3C-SiC (F-43m): calculated and measured properties

Volume: calculated: LAK 10.41 Å³/atom; r2SCAN+D3 10.23 Å³/atom; Vashishta (force field) 10.35 Å³/atom; PBE 10.5 Å³/atom; SevenNet-l3i5 (machine-learned potential) 10.5 Å³/atom; PBE0 10.28 Å³/atom; PBEsol 10.35 Å³/atom; non-SCC DFTB (tight binding) 10.53 Å³/atom; PET-OMat-S (machine-learned potential) 10.48 Å³/atom; r2SCAN 10.33 Å³/atom; HSE06 10.28 Å³/atom; GAM 10.25 Å³/atom; PW91 10.54 Å³/atom; MACE-MPA-0+D3(BJ) (machine-learned potential) 10.33 Å³/atom | experiment: 10.35 Å³/atom (diffraction)
Hole mobility at 300 K: calculated: PBEsol on HSE06 bands with spin–orbit coupling 168.2 cm²/(V s) | experiment: 40 cm²/(V s) (3C, 298 K); 50 cm²/(V s) (β (cubic))
Bulk modulus: calculated: CHGNet 0.3.0 (machine-learned potential) 219.2 GPa; AFQMC on the volume (with the RPA's size correction and r2SCAN's curve) 225 GPa; BLYP 198 GPa; HSE06 233 GPa; PBEsol, Reuss's bound at 300 K, on the crystal relaxed again in that 216 GPa; r2SCAN 227 GPa; HSE06+D3 242 GPa; LDA 228.8 GPa; r2SCAN+D4 230 GPa; optB86b-vdW 214.7 GPa; the RPA on the bulk modulus (on r2SCAN's orbitals) 224 GPa; RPBE 206 GPa; PBE 212.7 GPa; PBE0 233 GPa | experiment: 228 GPa (zinc-blende (B3, 3C), powder, 300 K, in situ synchrotron XRD); 225 GPa (cubic); 220 GPa (β); 227 GPa (3C, Raman)
C12: calculated: revPBE+D3 140 GPa; RPBE 121 GPa; r2SCAN+D3 138 GPa; PBE 126.8 GPa; HSE06 141 GPa; PBE0 141 GPa; PET-MAD-S 1.6 (machine-learned potential) 128 GPa; PET-OMat-S (machine-learned potential) 124.1 GPa; vdW-DF3-opt2 130 GPa; LDA 141.3 GPa; B3LYP 122 GPa; vdW-DF2 100 GPa; SCAN 132 GPa; r2SCAN 133.5 GPa | experiment: 142 GPa (β, single crystal, 298 K)